According to HISS, Zr2N2Se (P63/mmc) (-1% biaxial strain in the (0001) plane) (remark: without LO-TO splitting) has a maximum zone-center phonon frequency (no LO-TO splitting) of 689 1/cm. According to r²SCAN+D3(BJ), Ba2Cd2O2SeTe (P3m1) (on the lattice of Ba2Zn2O2SeTe) (remark: without LO-TO splitting) has a maximum zone-center phonon frequency (no LO-TO splitting) of 541 1/cm. At the DFT-r2SCAN level, Ga5P4As (R3m) (on the lattice of Ga5P4Sb) (remark: without LO-TO splitting) shows a maximum zone-center phonon frequency (no LO-TO splitting) of 365 1/cm. According to PET-MAD-S 1.6 (machine-learned potential), Ga3Al3P5As (P3m1) (remark: without LO-TO splitting) has a maximum zone-center phonon frequency (no LO-TO splitting) of 470 1/cm. At the DFT-PBEsol level, tetragonal RhNi (#123) (remark: without LO-TO splitting) shows a maximum zone-center phonon frequency (no LO-TO splitting) of 267 1/cm. At the DFT-r2SCAN level, Cu3Ag (I4/mmm) (remark: without LO-TO splitting) shows a maximum zone-center phonon frequency (no LO-TO splitting) of 224 1/cm. At the PET-OMat-S (machine-learned potential) level, orthorhombic LaRu₂RhB₂ (#65) (remark: without LO-TO splitting) shows a maximum zone-center phonon frequency (no LO-TO splitting) of 578 1/cm. According to rev-vdW-DF2, hexagonal TaSnSe₂ (#187) (uniaxially strained by -1.5% along [11̄00]) (remark: without LO-TO splitting) has a maximum zone-center phonon frequency (no LO-TO splitting) of 277 1/cm. At the DFT-HSE06 level, rock salt hafnium carbide (remark: without LO-TO splitting) shows a maximum zone-center phonon frequency (no LO-TO splitting) of 423 1/cm. According to DFT-PBEsol, 1T-palladium diselenide (applied [0001]–[11̄00] shear of +1.5%) (remark: without LO-TO splitting) has a maximum zone-center phonon frequency (no LO-TO splitting) of 226 1/cm. Experimentally, unstrained PdSe2 (orthorhombic puckered pentagonal layered, Pbca) has a highest zone-centre phonon of 271.5 cm⁻¹ (300 K, Raman). According to DFT (LDA), 2H-chromium disulfide (applied [112̄0]–[0001] shear of +5.4%) (remark: without LO-TO splitting) has a maximum zone-center phonon frequency (no LO-TO splitting) of 532 1/cm. At the r²SCAN+D3(BJ) level, hexagonal vanadium dioxide (#186) (remark: without LO-TO splitting) shows a maximum zone-center phonon frequency (no LO-TO splitting) of 653 1/cm. When VO2 (low-temperature phase, P21/c) is measured, the highest zone-centre phonon is 710 cm⁻¹ (infrared-active, E perpendicular to a_m, infrared spectroscopy). According to DFT-r2SCAN, hexagonal SrNi₂Al₃ (#191) (remark: without LO-TO splitting) has a maximum zone-center phonon frequency (no LO-TO splitting) of 392 1/cm. At the Stillinger-Weber (force field) level, orthorhombic Zn₂CdHgS₃Se (#38) (remark: without LO-TO splitting) shows a maximum zone-center phonon frequency (no LO-TO splitting) of 431 1/cm. According to DFT-PBEsol, rhombohedral ordered Mg₀.₂Zn₀.₈O (#160) (remark: without LO-TO splitting) has a maximum zone-center phonon frequency (no LO-TO splitting) of 603 1/cm. According to DFT-r2SCAN, orthorhombic ordered Sn₀.₁₂₅Si₀.₈₇₅ (#25) (at 0.5 gigapascals) (remark: without LO-TO splitting) has a maximum zone-center phonon frequency (no LO-TO splitting) of 506 1/cm. According to DFT-r2SCAN, Ni2Ge (P63/mmc) (+2% biaxial strain in the (0001) plane, other dimensions held) (remark: without LO-TO splitting) has a maximum zone-center phonon frequency (no LO-TO splitting) of 264 1/cm. At the rev-vdW-DF2 level, rock salt lead selenide ((110) biaxial strain, ε_∥ = +1%, ε_⊥ = 0) (remark: without LO-TO splitting) shows a maximum zone-center phonon frequency (no LO-TO splitting) of 43 1/cm. Measurements on unstrained PbSe (Fm-3m) find a zone-centre TO phonon of 44 cm⁻¹ (300 K). According to DFT-HSE06, cubic Sc₂IrCu (#225) (under biaxial strain of +1.6% in the (110) plane) (remark: without LO-TO splitting) has a maximum zone-center phonon frequency (no LO-TO splitting) of 274 1/cm. At the PET-OMat-S (machine-learned potential) level, tetragonal AuIn₃As₂Te₂ (#115) (applied [110]–[001] shear of +6.75%) (remark: without LO-TO splitting) shows a maximum zone-center phonon frequency (no LO-TO splitting) of 199 1/cm. According to DFT-PBEsol, rhombohedral Sn₂Si₇C (#160) (under biaxial strain of -1.5% in the (0001) plane) (remark: without LO-TO splitting) has a maximum zone-center phonon frequency (no LO-TO splitting) of 714 1/cm. At the DFT-PBEsol level, orthorhombic Zr₃MoPd₂Si₃ (#38) (remark: without LO-TO splitting) shows a maximum zone-center phonon frequency (no LO-TO splitting) of 364 1/cm. According to MACE-MPA-0 (machine-learned potential), trigonal Ge₄Sn₂SeTe₅ (#156) (remark: without LO-TO splitting) has a maximum zone-center phonon frequency (no LO-TO splitting) of 177 1/cm. At the PET-MAD-S 1.6 (machine-learned potential) level, cubic TaNi₅ (#216) (+2.4% uniaxial deformation along [111], cell otherwise fixed) (remark: without LO-TO splitting) shows a maximum zone-center phonon frequency (no LO-TO splitting) of 438 1/cm. According to N12, hexagonal AuAl (#187) (remark: without LO-TO splitting) has a maximum zone-center phonon frequency (no LO-TO splitting) of 239 1/cm. At the DFT-r2SCAN level, cubic ScNbCo₄ (#216) (remark: without LO-TO splitting) shows a maximum zone-center phonon frequency (no LO-TO splitting) of 341 1/cm. At the rVV10 level, tetragonal zinc molybdate (#88) (remark: without LO-TO splitting) shows a maximum zone-center phonon frequency (no LO-TO splitting) of 827 1/cm. Experimentally, ZnMoO4 (P2/c) has a highest zone-centre phonon of 878 cm⁻¹ (powder, FT-Raman). According to DFT-r2SCAN, PtNi2Ga (I-4m2) (remark: without LO-TO splitting) has a maximum zone-center phonon frequency (no LO-TO splitting) of 244 1/cm. According to PET-OMat-S (machine-learned potential), trigonal ordered GaP₀.₂₅Sb₀.₇₅ (#156) (remark: without LO-TO splitting) has a maximum zone-center phonon frequency (no LO-TO splitting) of 320 1/cm. At the DFT (LDA) level, ZrCuSiAs-type LaZnAsO (#129) (remark: without LO-TO splitting) shows a maximum zone-center phonon frequency (no LO-TO splitting) of 454 1/cm. According to PET-OMat-S (machine-learned potential), stannite Cu2HgGeS4 (I-42m) (remark: without LO-TO splitting) has a maximum zone-center phonon frequency (no LO-TO splitting) of 349 1/cm. At the DFT-r2SCAN level, CaAuHg3 (I4mm) (on the lattice of CaAuZn3) (remark: without LO-TO splitting) shows a maximum zone-center phonon frequency (no LO-TO splitting) of 264 1/cm.